Simulation summary

When rutile GeO2 ((001) biaxial strain, ε = -2.4%) is calculated with SCAN, the theoretical band gap is 2.49 eV. In the lab, unstrained GeO2 (rutile, P42/mnm) shows a band gap of 4.68 eV.
We ran GGA-PBEsol on hexagonal close-packed Zr and found that its phonon-limited resistivity at 300 K is 50.2 μΩ cm. In the lab, it shows a resistivity of 40 μΩ cm (α hcp).
When β-cristobalite SiO2 (space group No. 122) ((001) biaxial strain, ε = +1.5%) is calculated with PBE+D3(BJ), the energy relative to the unstrained cell is 0.861 meV/atom and the mean in-plane stress, positive in tension is 0.559 GPa.
When Al2GaN3 (space group No. 139) is calculated with PET-OMAD-S (machine-learned potential), the volume is 8.7 Å³/atom.
We ran revPBE on L12 ScAl3 ((110) biaxial strain, ε = -4.5%) and found that its density of states within about 0.2 eV of the Fermi level is 0.341 states/eV per atom, its mean Fermi velocity is 6.527 10⁵ m/s, its energy relative to the unstrained cell is 47.17 meV/atom and its mean in-plane stress, positive in tension is -10.20 GPa.
We ran PET-OMAD-S (machine-learned potential) on ScAlGaN3 (space group P3m1) and found that its elastic constant C44 is 120.9 GPa, its Poisson's ratio (Hill average) is 0.240, its longitudinal speed of sound in a polycrystal is 8.850 km/s, its transverse speed of sound in a polycrystal is 5.173 km/s and its elastic Debye temperature is 802.7 K.
We ran SevenNet-0 (machine-learned potential) on beta-GaN and found that its Vickers hardness (empirical estimate) is 12.84 GPa, its longitudinal speed of sound in a polycrystal is 7.081 km/s, its transverse speed of sound in a polycrystal is 3.790 km/s and its elastic Debye temperature is 554.5 K. Experimentally, it has a Knoop hardness of 1830 kgf/mm² (zincblende). Experimentally, GaN (P63mc) has a longitudinal speed of sound of 7.8 km/s (from the single-crystal elastic constants), a transverse speed of sound of 4.444 km/s (single crystal, average of measured single-crystal elastic constants) and a Debye temperature of 600 K (298 K).
We ran GFN1-xTB (tight binding) on InAl2P2As (space group No. 119) and found that its bulk modulus is 69 GPa.
We ran r2SCAN meta-GGA on NaCl-type SnAs and found that its volume is 23.8 Å³/atom.
When TaMo (space group P4/nmm) is calculated with WC (remark: doubtful: it includes the strain energy of another functional's geometry), the energy of formation is -0.13 eV/atom.
When CdGeO3 ilmenite (space group No. 148) is calculated with GGA-PBEsol, the lowest optical phonon at the zone centre (negative if imaginary) is 109.4 cm⁻¹, the mean lattice thermal conductivity at 300 K is 7.768 W/(m K), the lattice thermal conductivity across the c axis at 300 K is 8.327 W/(m K), the lattice thermal conductivity along the c axis at 300 K is 6.648 W/(m K) and the mean lattice thermal conductivity at 300 K with a single isotope of each element is 7.888 W/(m K).
When zinc-blende GaP ((001) biaxial strain, ε = -1.5%) is calculated with GGA-PBE, the mean electron mass is 0.32 m_e. Measurements on unstrained GaP (F-43m) find an electron mass of 0.35 m_e (298 K).